Simulation summary

1. ordered AlP0.5As0.5 [P3m1, no. 156], neutral As vacancy (site 3 of 3), 48-site supercell: r2SCAN+D4 (remark: doubtful: the moment doesn't fit the electron count, so bands are partly filled on this k-mesh) calculated widest band gap in the vicinity of the Fermi level 0.423 eV, calculated HOMO-LUMO gap 0.000 eV
2. Al2Se3 [Cc, no. 9]: HSE06@PBE calculated widest band gap in the vicinity of the Fermi level 2.865 eV, calculated HOMO-LUMO gap 2.865 eV [observed: band gap = 3.1 eV]
3. AgP2 [P2_1/c, no. 14]: LDA calculated widest band gap in the vicinity of the Fermi level 0.577 eV, calculated HOMO-LUMO gap 0.577 eV
4. ordered AlAs0.5Sb0.5 [C222, no. 21]: HSE06@PBE calculated widest band gap in the vicinity of the Fermi level 1.714 eV, calculated HOMO-LUMO gap 1.714 eV
5. cubic SrTiO3 [Pm-3m, no. 221], Ca substituting for Sr, 1 out of 8: optB86b-vdW calculated widest band gap in the vicinity of the Fermi level 1.823 eV, calculated HOMO-LUMO gap 1.823 eV [observed: undoped SrTiO3 (Pm-3m): band gap = 3.2 eV (bulk)]
6. Na3OCl [Pm-3m]: PBE+D3 calculated widest band gap in the vicinity of the Fermi level 2.257 eV, calculated HOMO-LUMO gap 2.257 eV
7. Zn2GaAl3O8 [P1, no. 1]: PBE0 calculated widest band gap in the vicinity of the Fermi level 4.915 eV, calculated HOMO-LUMO gap 4.915 eV
8. ZrO2 [P4_2/nmc, no. 137], N substituting for O, 1 out of 16: r2SCAN calculated widest band gap in the vicinity of the Fermi level 2.717 eV, calculated HOMO-LUMO gap 0.778 eV [observed: undoped ZrO2 (tetragonal, P42/nmc): band gap = 5.8 eV]